{"compound": "Mg6CuAg", "space_group": "I4/mmm", "method": "HSE06 hybrid DFT", "volume [Å^3/atom]": 20}
{"compound": "rhombohedral barium metatitanate", "space_group": "R3m", "method": "r2SCAN meta-GGA", "volume [Å^3/atom]": 13, "measured": "volume 12.83 Å³/atom (diffraction)"}
{"compound": "monoclinic Nb3V2Fe", "space_group": "P2/m", "method": "PET-OMat-S (machine-learned potential)", "volume [Å^3/atom]": 15}
{"compound": "orthorhombic Al4PAs2Sb", "space_group": "Pmm2", "method": "GFN1-xTB (tight binding)", "volume [Å^3/atom]": 22}
{"compound": "TaNbAu", "space_group": "P4/nmm", "method": "SG4", "volume [Å^3/atom]": 17}
{"compound": "triclinic Ba4As5P7", "space_group": "P1", "method": "HSE06 hybrid DFT", "volume [Å^3/atom]": 27}
{"compound": "orthorhombic Ca4TeSeF4", "space_group": "Cmmm", "method": "optPBE-vdW", "volume [Å^3/atom]": 19}
{"compound": "orthorhombic Ti6HfNb2In3", "space_group": "Cmmm", "system": "+2.4% biaxial strain in the (001) plane", "method": "PET-OMat-S (machine-learned potential)", "volume [Å^3/atom]": 19}